First-principles data

| Compound | Space group | Case | experiment | Method | Remark | Result |
|---|---|---|---|---|---|---|
| CsCrAs$_2$O$_7$ | P$\bar{1}$ | - | - | PBE+U | - | ΔE$_f$ -1.97 eV per atom |
| Ge3Si | P3m1 | -1.5% uniaxial strain along [0001] | - | GFN1-xTB (tight binding) | without LO-TO splitting | highest phonon wavenumber at q = 0 (without LO–TO splitting) 325 1/cm |
| ordered Sc$_{0.5}$Al$_{0.5}$N | C2/m | (010) biaxial strain, ε = -1.6% | - | GGA-PBEsol | - | theoretical energy band gap 0.59 eV |
| Fe2OS | R-3m | - | - | GGA-PBE | not the ground state | mean density of states in a window of roughly ±0.2 eV centred on E$_F$ 1.035 states/eV per atom; average v$_F$ 2.269 10⁵ m/s; near-E$_F$ spin polarization -40.11 %; highest spin magnetic moment among all atomic sites 2.928 μ_B |
| Sr$_2$NCl | R$\bar{3}$m | - | - | LAK | - | theoretical E$_g$^dir 2.225 eV |
| ordered Zr$_{0.5}$Ti$_{0.5}$O$_2$ | P$\bar{4}$m2 | - | Zr0.5Ti0.5O2 (alloy, Pbcn): band gap = 3.65 eV (diffuse reflectance at room temperature) | GGA-PBE | - | theoretical energy band gap 2.37 eV |
| ordered Ba$_{0.5}$Sr$_{0.5}$RuO$_3$ | Amm2 | +1% axial strain in the [100] direction | - | GGA-PBE | - | maximum first-shell bond length around strontium 2.645 Å; mean ε$_{trans}$ -0.331 % |
| ordered Ta$_{0.5}$Nb$_{0.5}$P | Imm2 | - | - | PET-OMat-S+D3(BJ) (machine-learned potential) | - | lowest ω$_{opt}$(Γ) (< 0 if imaginary) 162.6 1/cm |
| SrTiO$_3$ | Imma | (001)-plane biaxial strain: -2.4%, cell clamped out of plane | - | r²SCAN+rVV10 | doubtful | hole effective mass (harmonic mean over directions) 1.454 m_e |
| B2 CoGa | Pm-3m | - | - | LAK | - | mean density of states in a window of roughly ±0.2 eV centred on E$_F$ 0.495 states/eV per atom; average v$_F$ 2.476 10⁵ m/s |
| NaAgO | I4/mmm | I4/mmm starting geometry | - | SevenNet-l3i5 (machine-learned potential) | - | ΔE$_f$ -0.82 eV per atom |
| β-CuGaO$_2$ | - | - | volume = 11.90 Å³/atom (293 K, diffraction) | SevenNet-0+D3(BJ) (machine-learned potential) | - | volume 11.9 A^3/atom |
| TiTa$_2$NbCo$_8$ | P3m1 | - | - | SevenNet-l3i5 (machine-learned potential) | - | Hill shear modulus 58.12 GPa; isotropic Young's modulus in the Voigt–Reuss–Hill (VRH) scheme 160.2 GPa; elastic stiffness c11 313.4 GPa; elastic stiffness c12 168.9 GPa; elastic stiffness c13 167.2 GPa; elastic stiffness c33 333.3 GPa |
| Ti$_4$FeIr$_2$Cu | R$\bar{3}$m | - | - | MACE-MPA-0 (machine-learned potential) | - | elastic stiffness c44 44.95 GPa |
| Y$_2$O$_3$ | P2$_1$/m | (010) biaxial strain, ε = -0.75% | unstrained Y2O3 (Ia-3): band gap = 5.6 eV (approximate) | GLLB-SC | - | theoretical energy band gap 5.83 eV |
| TaB$_2$ | P6$_3$/mmc | - | - | GGA-PBEsol | - | lowest ω$_{opt}$(Γ) (< 0 if imaginary) 92.48 1/cm |
| NbFe6Ge6 | P6/mmm | - | ordered moment = 2.05 μB (for Fe, 2 K, powder neutron diffraction) | LDA (VWN) | - | mean density of states in a window of roughly ±0.4 eV centred on E$_F$ 1.001 states/eV per atom; near-E$_F$ spin polarization -43.12 %; highest spin magnetic moment among all atomic sites 1.283 μ_B |
| IrNiSi$_2$ | Pmn2$_1$ | - | - | LAK | - | mean density of states in a window of roughly ±0.2 eV centred on E$_F$ 0.149 states/eV per atom |
| WIrO$_6$ | P4/mmm | (100) biaxial strain, ε = +0.5% | - | LDA | - | mean density of states in a window of roughly ±0.2 eV centred on E$_F$ 0.406 states/eV per atom |
| MnB2 | P6/mmm | -0.8% biaxial strain in the (0001) plane | unstrained MnB2 (P6/mmm): ordered moment = 2.6 μB (for Mn, 77 K) | GGA-PBE | - | mean density of states in a window of roughly ±0.4 eV centred on E$_F$ 0.259 states/eV per atom; highest spin magnetic moment among all atomic sites 2.208 μ_B |
| ordered YSc$_{0.5}$In$_{0.5}$N$_2$ | P2/m | - | - | PET-OMat-S (machine-learned potential) | - | Hill shear modulus 100.5 GPa; isotropic Young's modulus in the Voigt–Reuss–Hill (VRH) scheme 250.7 GPa; ν$_{VRH}$ 0.247; polycrystalline longitudinal sound velocity 7.032 km/s; isotropic aggregate V$_S$ 4.077 km/s; θ$_D$ from elastic constants 565.6 K |
| Li3Ni3AgO8 | R-3m | - | - | GGA-PBEsol | - | magnetization M 0.18 μ_B/atom |
| TaW$_2$MoSe$_8$ | Pmm2 | - | - | rev-vdW-DF2 | doubtful: it includes the strain energy of another functional's geometry | ΔE$_f$ -0.62 eV per atom |
| AgMnMo$_2$O$_8$ | P2/c | - | - | r²SCAN | - | magnetization M 0.33 μ_B/atom |
| TiGeO$_4$ | Cmmm | - | - | GGA-PBE | - | theoretical energy band gap 1.20 eV |
| BaSrTi2O6 | P4/mmm | +0.5% uniaxial strain along [001] | - | GGA-PBE | - | length of lattice vector a 3.983 Å; cell parameter along the c axis 8.012 Å; density 5.443 g/cc; average distance from each atom to its closest neighbor 2.148 Å; distance from barium to the closest atom in its first coordination shell 2.817 Å; maximum first-shell bond length around barium 2.874 Å |
| PbGeCSi | P3m1 | (0001) biaxial strain, ε = -2.4% | - | PET-OMAD-S (machine-learned potential) | - | volume 19.0 A^3/atom |
| ZnSnO$_2$ | P2$_1$/m | under 9 GPa pressure | - | LDA | - | theoretical E$_g$^dir 0.947 eV |
| LiNbSO | Pmm2 | - | - | GGA-PBE | - | volume 15.4 A^3/atom |
| SnOS | P2$_1$3 | - | - | GGA-PBE | doubtful: the gap is so narrow that the bands may be crossed or inverted | theoretical energy band gap 0.08 eV |
| rock-salt NbC | Fm-3m | - | volume = 11.16 Å³/atom (diffraction) | GGA-PBE | - | volume 11.2 A^3/atom |
| HfPtS$_4$ | P3m1 | - | - | HSE | - | theoretical E$_g$^dir 2.298 eV |